PBEsol run on CsCl-type ruthenium monoaluminide finished: lattice constant a = 2.976 Å, density = 8.065 g/cm³, mean distance to the nearest neighbour = 2.578 Å, shortest distance from Al to its first shell of neighbours = 2.578 Å, longest distance from Al to its first shell of neighbours = 2.578 Å; vs experiment: a = 2.992 Å (quoted from Fleischer et al.), density 7.87 g/cm³ (CsCl type (B2), theoretical density)
PBEsol run on zinc-blende GaP in F-43m finished: elastic constant C44 = 67.52 GPa, Poisson's ratio (Hill average) = 0.243, Vickers hardness (empirical estimate) = 8.020 GPa, longitudinal speed of sound in a polycrystal = 6.131 km/s, transverse speed of sound in a polycrystal = 3.570 km/s, elastic Debye temperature = 433.9 K; vs experiment: C44 70.33 GPa (single crystal, 300 K), Poisson's ratio 0.305 (298 K), Knoop hardness 945 kgf/mm² (sphalerite, 25 g load), longitudinal speed of sound 6.32 km/s (298 K), transverse speed of sound 3.75 km/s, Debye temperature 446 K (sphalerite)
r²SCAN+rVV10+SOC run on WTaN2 in P3m1 finished: volume = 12 Å³/atom
r2SCAN run on hexagonal tungsten monocarbide in P-6m2, 5 GPa (remark: without LO-TO splitting) finished: top optical phonon = 631 cm-1
optB88-vdW run on MoTaC2 in R3m finished: density of states within about 0.2 eV of the Fermi level = 0.642 states/eV per atom, mean Fermi velocity = 3.631 10⁵ m/s
PBE run on boron monophosphide in P-6m2 finished: density of states within about 0.2 eV of the Fermi level = 0.292 states/eV per atom, mean Fermi velocity = 14.54 10⁵ m/s
LDA+SOC run on beta-elemental tin in I4_1/amd finished: volume = 26 Å³/atom; vs experiment: volume 27.06 Å³/atom (298 K, diffraction)
PBEsol run on common salt finished: computed band gap = 5.0 eV; vs experiment: band gap 8.5 eV (rock-salt, approximate)